Calculated properties

| Compound | Space group | Case | Functional | Remark | Calculated electronic band gap [eV] | experiment |
|---|---|---|---|---|---|---|
| CdZnCl4 | - | sheet, +2% biaxial strain in its plane | HSE06 hybrid DFT | - | 5.39 | - |
| GaScSe2Te | R3m | - | PBE+D3(BJ) | doubtful: the gap is so narrow that the bands may be crossed or inverted | 0.10 | - |
| ordered In0.25Ga0.625Al0.125P | P3m1 | [1-100] axis strained uniaxially by +3% | PBEsol+D3 | - | 0.44 | - |
| InGaSSe | R3m | +3% uniaxial strain along [11-20] | GW (G₀W₀@PBEsol) | - | 1.40 | - |
| Al7GaN4P4 | Pm | +1.5% shear strain between [010] and [001] | DFT (PBEsol) | - | 0.00 | - |
| KO6ScTi2 | Pmm2 | 10 GPa | DFT (PBEsol) | - | 2.99 | - |
| ScGe2SbTe5 | P3m1 | +3.6% uniaxial strain along [11-20] | DFT (PBE) | - | 0.31 | - |
| Ga2InN6Sc3 | P3m1 | (0001) biaxial strain, ε∥ = -3.6%, ε⊥ = 0 | r2SCANh | - | 1.92 | - |
| Cs3BrI2 | P4/mmm | +0.5% biaxial strain in the (001) plane | DFT (PBEsol) | - | 3.79 | - |
| Cd3MgO6Zn2 | P31m | - | DFT-LDA | - | 0.27 | - |
| Al3P2Sb | P3m1 | on the lattice of Ga3P2Sb | HSE06 hybrid DFT | - | 0.89 | - |
| CdMgO3Zn | P3m1 | [1-100] axis strained uniaxially by +1.5% | WC | - | 0.89 | - |
| HfSe2SnTe2 | - | free-standing 2D crystal, in-plane uniaxial ε = +2%, ⊥ shortest lattice translation | DFT (PBEsol) | - | 0.00 | - |
| lanthanum vanadite | R-3c | keeping the LaNiO3 lattice | DFT (PBEsol) | - | 0.00 | unstrained LaVO3 (Pnma): optical gap 1.1 eV (at an unstated temperature) |
| ordered SnS0.5Se0.5 | R-3m | - | DFT (PBEsol) | - | 0.00 | - |
| O9Pb3Ti2Zr | P4mm | - | HSE06 hybrid DFT | - | 2.89 | - |